First-principles data

- Al4O5 [Cmcm]: DFT-HSE06 theoretical direct band gap 1.906 eV
- ordered Cd0.8Zn0.2Se [I-4m2], +0.8% uniaxial deformation along [001]: HSEsol theoretical direct band gap 1.453 eV
- MgZn4O5 [R3m]: DFT-PBE theoretical direct band gap 0.926 eV; vs measured: Zn0.8Mg0.2O (alloy, Fm-3m): smallest direct gap 4.73 eV (film, abstract says band gap)
- ordered PbSe0.5Te0.5 [P4mm], under uniaxial strain of +1% in the [001] direction, other dimensions fixed: DFT-r2SCAN theoretical direct band gap 0.784 eV; vs measured: unstrained PbSe0.5Te0.5 (alloy, Fm-3m): band gap 0.3 eV (300 K, optical gap)
- Ga8Te2Se5S [Pm]: DFT-HSE06 theoretical direct band gap 1.369 eV
- pyrite-type PtP2 [Pa-3]: HSE06+D3(BJ)-ATM theoretical direct band gap 2.233 eV
- GeSi2N4 [Cc], +0.5% uniaxial deformation along [010]: HSE06@PBE theoretical direct band gap 4.809 eV
- 1T-SnSSe, +1.6% biaxial strain in (0001), no Poisson relaxation: HSE06@PBE theoretical direct band gap 1.664 eV
- ordered CdS0.5Te0.5 [P3m1]: HSE06+D3(BJ) theoretical direct band gap 0.984 eV
- YScGaN3 [I4mm]: GW (G₀W₀@PBE) theoretical direct band gap 1.334 eV
- Zn2SiGeN4 [Pc], -2% biaxial strain in the (001) plane: HSE06@PBE theoretical direct band gap 4.430 eV
- ordered Ge0.5Si0.5O2 [I-4], in the SnSiO4 lattice: DFT-PBEsol theoretical direct band gap 4.306 eV
- Cs2SnGeI6 [P4/m]: DFT-HSE06 theoretical direct band gap 1.004 eV; vs measured: Cs2SnGeI6 (alloy, R3m): band gap 1.5 eV (film, optical absorption)
- 2H-Si0.5Ge0.5: DFT-PBEsol theoretical direct band gap 0.388 eV
- cubic AgTaO3, under biaxial strain of -2% in the (001) plane: DFT-r2SCAN theoretical direct band gap 2.470 eV
- CdZnSSe [P3m1], external pressure of 1 GPa: DFT (LDA) theoretical direct band gap 0.816 eV; vs measured: Cd0.5Zn0.5S0.5Se0.5 (wurtzite, P63mc): band gap 2.43 eV (film, 300 K, optical transmission)
- Ga2Al2SiO8 [Cm]: HSE06@PBE theoretical direct band gap 5.350 eV
- MoW2O9 [Cmmm]: DFT-PBE theoretical direct band gap 1.019 eV
- In4Te2SeS [Cm], under biaxial strain of -2.25% in the (100) plane: HSE06@PBE theoretical direct band gap 1.050 eV
- AlB3N4 [Pm], +1% uniaxial deformation along [100]: DFT-PBEsol theoretical direct band gap 3.531 eV
- AlNbO4 [P-4m2]: revPBE theoretical direct band gap 2.083 eV
- Sc2InN3 [P-3m1], -1% uniaxial deformation along [0001]: DFT (LDA) theoretical direct band gap 2.104 eV
- Ti4PdPt3Ge4 [P-43m]: WC theoretical direct band gap 0.875 eV
- ordered Sc0.75Al0.25N [P-43m], +1.5% uniaxial deformation along [110]: GW (G₀W₀@PBE) theoretical direct band gap 3.460 eV
- NaMgF3 [Pnma]: DFT-r2SCAN theoretical direct band gap 7.974 eV
- ZrSiO4 [P63mc], under biaxial strain of +2% in the (0001) plane: LAK theoretical direct band gap 4.932 eV
- rutile (TiO2), under biaxial strain of -1.5% in the (110) plane: DFT-HSE06 theoretical direct band gap 3.478 eV; vs measured: unstrained TiO2 (rutile, P42/mnm): smallest direct gap 3.2 eV
- ZnS [P63/mmc]: PBEsol0 theoretical direct band gap 3.489 eV; vs measured: ZnS (β, zincblende, F-43m): band gap 3.84 eV
- Sr2SnZrO6 [I4/m], in the Sr2SnTiO6 lattice: DFT-r2SCAN theoretical direct band gap 5.451 eV
- YGaN2 [R-3m], in the YInN2 lattice: HSE06@PBE theoretical direct band gap 1.702 eV
- GaAlInB5N8 [Pm], under biaxial strain of -0.75% in the (001) plane: DFT-PBEsol theoretical direct band gap 2.510 eV
- Mg2Si [Fm-3m]: r²SCAN+SOC theoretical direct band gap 2.488 eV; vs measured: smallest direct gap 2.27 eV (antifluorite, E0 transition at k = 0, tentative assignment, electroreflectance)